DFT results

HSEsol run on Pd3Ag2 (P4/mmm) finished: V/N = 15.3 Å³/atom
MS2 run on hafnium diselenide (Pa-3) finished: calculated minimum vertical band gap = 0.359 eV; vs experimental value: HfSe2 (1T, P-3m1): smallest direct gap = 2.02 eV (reflectivity)
rVV10 run on ZrSnPtSe3Te3 (Cm), +1.6% biaxial strain in the (100) plane finished: V/N = 27.9 Å³/atom
MACE-MPA-0 (machine-learned potential) run on Mn5In (Cmmm), +2% uniaxial strain along [010] finished: V/N = 13.2 Å³/atom
PBEsol+DMFT run on tetragonal potassium manganese fluoride (I4/mcm), -1.5% uniaxial strain along [001] (remark: not the ground state) finished: largest long-lived d-shell local moment in the paramagnetic state = 4.909 μ_B, largest unscreened (instantaneous) d-shell local moment = 4.918 μ_B
TM run on Sc6TeO12 (R-3) finished: absorption edge at α = 10 μm⁻¹ = 4.849 eV, reflectivity at 589 nm = 14.35 %, index of refraction at 589 nm = 2.220, extinction coefficient κ (λ = 589 nm) = 0.000, index of refraction at 193 nm = 2.621, extinction coefficient κ (λ = 193 nm) = 1.324
OFR2 run on CaTe2O5 (C2/c) (remark: doubtful: it includes the strain energy of another functional's geometry) finished: formation energy = -1.63 eV atom⁻¹
BEEF-vdW run on C8H6As2O2Te4 (P-1), at 1.5 GPa (remark: doubtful: the cell isn't fully relaxed) finished: V/N = 16.5 Å³/atom
SOGGA run on Ta5Cr4 (I4/mmm) finished: density of electronic states g(E) within roughly 0.2 eV on either side of the Fermi level = 0.883 states/eV per atom
r²SCAN run on Hg4SSeTe2 (C2/m) (remark: doubtful) finished: formation energy = -0.03 eV atom⁻¹
r²SCAN run on RhIn2 (I4/mcm) finished: C33 = 98.67 GPa, C44 = 45.54 GPa, vL (polycrystal) = 3.325 km/s, isotropic aggregate VS = 2.200 km/s, Debye temperature from elastic constants = 263.0 K
PET-OMAD-S (machine-learned potential) run on Ga7N2As3Sb2 (R3m) finished: V/N = 20.8 Å³/atom
r²SCAN run on ordered SnS1.5Se0.25Te0.25 (R3m), +1.8% shear strain between [11-20] and [0001] finished: E(ε) − E(0) = 0.676 meV atom⁻¹, τ_shear = 0.460 GPa
r2SCAN+rVV10 run on lithium barium orthosilicate (I-42m), +2% biaxial strain in the (100) plane, other dimensions held finished: harmonic average of the effective mass of holes over crystal directions = 1.319 m0, E(ε) − E(0) = 5.283 meV atom⁻¹, average of the two in-plane principal stresses (tension taken as positive) = 3.700 GPa
r²SCAN run on Zr6CN5 (C2/m), -1% uniaxial strain along [010] finished: unit-cell edge length a = 5.656 angstrom, b = 9.682 angstrom, unit-cell parameter c = 5.661 angstrom, mass per unit volume = 7.149 g/cc, mean NN distance = 2.283 angstrom, minimum distance from Zr to its nearest neighbors = 2.273 angstrom
PET-OMat-S (machine-learned potential) run on RbRhS2 (R-3m) finished: V/N = 21.4 Å³/atom